Calculated properties

(001)-oriented monoclinic InTaO4 surface, slab thickness = 5.2 Å / r²SCAN / ionization potential: 7.19 eV
Ti3MoSi8 [C2] / GGA-PBEsol / density of states within about 0.4 eV of the Fermi level: 0.422 states/eV per atom
AlB2-type ScB2 [P6/mmm], (11-20) surface, 7.8 Å film / LDA (remark: doubtful: it includes the strain energy of another functional's geometry) / surface energy: 3.41 J/m²
(11-20)-oriented InAl2P2As surface [P3m1], slab thickness = 6.0 Å / LDA (remark: doubtful: it includes the strain energy of another functional's geometry) / surface energy: 0.97 J/m²
SnGe3Se2Te2 [Cm] / PET-OMat-S (machine-learned potential) / shear modulus (Hill average): 17.86 GPa / Young's modulus (Hill average): 44.86 GPa
(11-20)-oriented MoIr surface [P-6m2], slab thickness = 9.6 Å / SCAN / work function: 4.57 eV
(111)-oriented cubic SrF2 surface, slab thickness = 10.0 Å / PET-MAD-S 1.6+D3(BJ) (machine-learned potential) / surface energy: 0.55 J/m² [experiment: surface energy = 0.43 J/m² (single crystal, (111) face, cleavage)]
(11-20)-oriented CdInAlO4 surface [R3m], slab thickness = 6.7 Å / WC / ionization potential: 6.08 eV
GaAlO3 [R-3] / SevenNet-0 (machine-learned potential) / volume: 9.4 Å³ per atom
(100)-oriented SrSbBr surface [Fdd2], slab thickness = 3.7 Å / PBE0@PBE (remark: doubtful: the cells may differ in a second way, such as a distortion that only some of them made, so their differences needn't come from the stated change) / ionization potential: 5.28 eV
TaSi4C5 [Imm2], P_Si defect (site 2 of 2), 12.5% P doping / r2SCAN+SOC / density of states within about 0.4 eV of the Fermi level: 0.208 states/eV per atom
YNbN2S [P-6m2] / PET-OMat-S (machine-learned potential) / shear modulus (Hill average): 50.12 GPa / Young's modulus (Hill average): 135.4 GPa / elastic constant C11: 232.6 GPa / elastic constant C12: 156.0 GPa / elastic constant C13: 88.73 GPa / elastic constant C33: 240.8 GPa
Cd3HgS2Se2 [Cm] / GGA-PBE / mean electron effective mass: 0.04 electron masses
La2YLuO6 [P3m1] / HSE06@PBE / calculated widest gap near the Fermi level: 5.933 eV / calculated gap between filled and empty levels: 5.933 eV
ordered Hg0.5Zn0.5Te [R3m], Al_Zn defect, substitution level 1/7 / r2SCAN+D4 / substitution energy: 1.00 eV
(010)-oriented ordered Sn0.25Si0.75 surface [Fmm2], 19.3-Å-thick slab passivated with hydrogen / rSCAN (remark: doubtful: it includes the strain energy of another functional's geometry) / surface energy relative to the bulk and H2 molecules: 0.271 J/m²
InN [F-43m], (110) surface, 7.1 Å film / LDA / ionization potential: 5.63 eV
Cd8Se3STe4 [P3m1] / PET-MAD-S 1.6 (machine-learned potential) / elastic constant C44: 10.28 GPa / highest zone-centre vibration of the computed cell: 250.3 cm⁻¹ / energy of mixing from Cd2STe and Cd2SeTe in the P3m1 structure: 0.106 meV/atom / Poisson's ratio (Hill average): 0.364 / longitudinal speed of sound in a polycrystal: 3.284 km/s / transverse speed of sound in a polycrystal: 1.517 km/s
Na4BrF3 [Pm-3m] / vdW-DF-cx / elastic Debye temperature: 343.4 K
zinc-blende AlAs [F-43m], V_Al[0] defect, supercell size: 32 atoms / GGA-PBE (remark: doubtful: the moment doesn't fit the electron count, so bands are partly filled on this k-mesh) / net spin moment of the cell: 1.888 μB / largest spin moment on one atom: 0.163 μB
Nb2Cr2CN [P4mm], (110) surface, 6.4 Å film / GGA-PBE (remark: doubtful) / work function: 3.77 eV
AlIn2Ga3As6 [P31m] / HSE (remark: doubtful: it includes the strain energy of another functional's geometry) / energy of mixing from InGaAs2 and AlGaAs2 in the P3m1 structure: -4.079 meV/atom
GeSb2SeTe3 [R3m], sheet, 1 layer / r2SCAN+rVV10 (remark: doubtful) / ionization potential: 4.89 eV
SrCuSb [P63/mmc], V_Sb[0] defect, supercell size: 24 atoms, reference: pure elements / r²SCAN / formation energy: 3.96 eV
ordered Hf0.75Ti0.25Se2 [C2/m] / r2SCAN+SOC / density of states within about 0.4 eV of the Fermi level: 0.128 states/eV per atom
(10-10)-oriented Mn3Pt surface [P63/mmc], slab thickness = 8.9 Å / GGA-PBE (remark: doubtful) / density of states at the Fermi level: 0.802 states/eV per atom
CV2 [P-3m1], v_V[0] defect, biaxially strained by +2.25% in the (0001) plane, cell of 27 atoms / GGA-PBEsol / density of states within about 0.4 eV of the Fermi level: 0.744 states/eV per atom
(110)-oriented LiAg2Cd surface [P4/mmm], slab thickness = 9.1 Å / GGA-PBEsol / mean distance to the nearest neighbour: 2.753 Å / distance between the film's outermost nuclei: 7.689 Å / shortest distance between two atoms: 2.687 Å
Hf2Ti5IrSi8 [Pm], V_Ti[0] defect (site 4 of 5), supercell size: 32 atoms, reference: pure elements / PET-MAD-S 1.6 (machine-learned potential) / formation energy: 2.54 eV
ZnO [P42/mnm] / MACE-MPA-0 (machine-learned potential) / volume: 13.0 Å³ per atom [experiment: ZnO (P63mc): volume = 11.90 Å³/atom (293 K, diffraction)]
CaIn2 [P63/mmc], neutral Ca-on-In antisite, 36-atom cell, In-rich / PW91 (remark: doubtful: it includes the strain energy of another functional's geometry) / formation energy: 2.95 eV
Ag4SeTe [Pc], (010) surface, 4.3 Å film / GGA-PBEsol / electron affinity: 3.66 eV